DFT results

Compound & Symmetry & Case & measured & Theory & Remark & Result \\
\hline
ZnScGaSe3Te & P1 & - & - & HSE06 hybrid DFT & - & calculated energy band gap 2.5 eV \\
NiTiGe & Pnma & +1% uniaxial strain along [010] & - & HSE12s & doubtful: the gap is so narrow that the bands may be crossed or inverted & calculated energy band gap 0.1 eV \\
Cu$_3$Ba$_2$O$_5$ & Cmmm & - & - & MACE-MPA-0 (machine-learned potential) & - & E$_f$ -1.5 eV atom⁻¹ \\
PtLa$_2$O$_2$ & I4/mmm & - & - & MS2 & doubtful & electron band mass 0.38 m₀ \\
1T-CrSe$_2$ & - & - & - & r2SCAN+rVV10 & - & DOS within ~0.4 eV of E$_F$ 0.517 states/eV per atom; spin polarisation near the Fermi level 53.01 %; highest Γ-point phonon frequency of the simulation cell 261.0 cm-1; highest spin magnetic moment among all atomic sites 2.761 μ_B \\
δ-MoN & P6$_3$mc & - & a = 5.725, c = 5.608 Å (hexagonal, N superlattice); MoN (hexagonal): density 9.18 g/cm³ (theoretical density) & DFT (PBEsol) & - & lattice parameter along the a axis 5.684 Å; lattice constant c 5.620 Å; calculated density 9.289 g/cc; ⟨d$_{NN}$⟩ 2.131 Å \\
LaIr2Al2 & I4/mmm & - & - & vdW-DF & - & DOS within ~0.2 eV of E$_F$ 0.520 states/eV per atom \\
Ga$_2$STe$_2$ & Imm2 & at 4 GPa & - & r2SCAN+D4 & - & average volume per atom 26 Å^3/atom \\
InGa3P2As2 & P3m1 & - & - & DFT (PBEsol) & - & average volume per atom 23 Å^3/atom \\
TiSTe & P$\bar{3}$m1 & -1.5% biaxial strain in the (0001) plane & - & r2SCAN+rVV10 & - & DOS within ~0.2 eV of E$_F$ 0.419 states/eV per atom; energy difference ΔE with respect to the unstrained lattice 4.108 meV atom⁻¹; half-trace of the in-plane stress tensor (compression negative) -2.043 GPa \\
B19 RhMo & - & +1.2% uniaxial strain along [010] & - & HSE06 hybrid DFT & without LO-TO splitting & ω$_{max}$(Γ) 225 cm-1 \\
PdPtMn$_2$ & P4/mmm & - & - & HSE06 hybrid DFT & not the ground state & transverse elastic wave velocity in the polycrystal 2.179 km/s; Debye temperature Θ$_D$ from the average sound velocity 292.4 K \\
Ge7STe6 & R-3m & - & - & revPBE0+SOC & - & calculated energy band gap 0.8 eV \\
WHfN & P31m & - & - & HSE06 hybrid DFT & - & DOS within ~0.2 eV of E$_F$ 0.227 states/eV per atom \\
HfRh2Zn & Fm-3m & - & - & rVV10 & - & E$_f$ -0.8 eV atom⁻¹ \\
AlIn$_2$NAs$_2$ & P3m1 & - & - & HSE06 hybrid DFT & without LO-TO splitting & ω$_{max}$(Γ) 697 cm-1 \\
GaAu$_2$Y$_3$ & P4/mmm & - & - & r2SCAN meta-GGA & without LO-TO splitting & ω$_{max}$(Γ) 170 cm-1 \\
Zn$_7$S$_4$TeSe$_2$ & Cm & - & - & r2SCAN meta-GGA & - & calculated direct band gap 1.489 eV \\
CaO & P63/mmc & - & CaO (Fm-3m): volume 13.97 Å³/atom (293 K, diffraction) & PET-MAD-S 1.6 (machine-learned potential) & - & average volume per atom 14 Å^3/atom \\
TiTaC2 & R3m & - & - & PBEsol+DMFT & - & max. long-lived d moment (PM state) 0.067 μ_B; instantaneous d-shell moment (maximum over sites) 1.487 μ_B; ratio of the quasiparticle effective mass to the band mass 1.017 \\
ZnBa$_3$O & Pm$\bar{3}$m & - & - & r2SCAN meta-GGA & - & DOS within ~0.2 eV of E$_F$ 0.940 states/eV per atom; orientationally averaged unscreened plasma frequency 3.538 eV; (ρλ)_avg over directions 18.12 10⁻¹⁶ Ω m² \\
Rh2CoSb & I4/mmm & - & - & HSE06 hybrid DFT & - & minimum optical phonon frequency ω$_{min}$ at the Γ point (imaginary modes negative) 93.05 cm-1 \\
HgAg$_2$GeTe$_3$S & Cm & - & - & HSE06 hybrid DFT & - & average volume per atom 30 Å^3/atom \\
Pt6Ge2S & P-62m & - & - & MACE-MPA-0 (machine-learned potential) & doubtful: it relaxed to a cell whose proportions differ from the given one's by over 8%; without LO-TO splitting & ω$_{max}$(Γ) 229 cm-1 \\